Calculated properties

According to GGA-PBE, Heusler SnNi2V (Fm-3m) has a mean atomic volume of 13.8 A^3/atom. When it is measured, the volume is 13.74 Å³/atom (diffraction).
At the PBE+D3(BJ) level, PtSn2Se6 (R-3) shows a mean atomic volume of 23.7 A^3/atom.
According to GGA-PBEsol, ordered ZrSi1.5Ge2.5 (I-4m2) has a mean atomic volume of 23.9 A^3/atom.
According to GGA-PBE, FeTeS (P21/c) has a mean atomic volume of 17.3 A^3/atom.
At the GGA-PBE level, ordered Mg0.5Zn0.5GeO3 (R3) shows a mean atomic volume of 10.2 A^3/atom.
According to DFT-LDA, elpasolite ScNaRb2F6 has a mean atomic volume of 14.6 A^3/atom.
According to r2SCAN+D3(BJ)-ATM, GaAlAsP (I212121) has a mean atomic volume of 21.3 A^3/atom.
According to GGA-PBE, ordered MgSn0.75Si0.25N2 (R3m) has a mean atomic volume of 13.6 A^3/atom.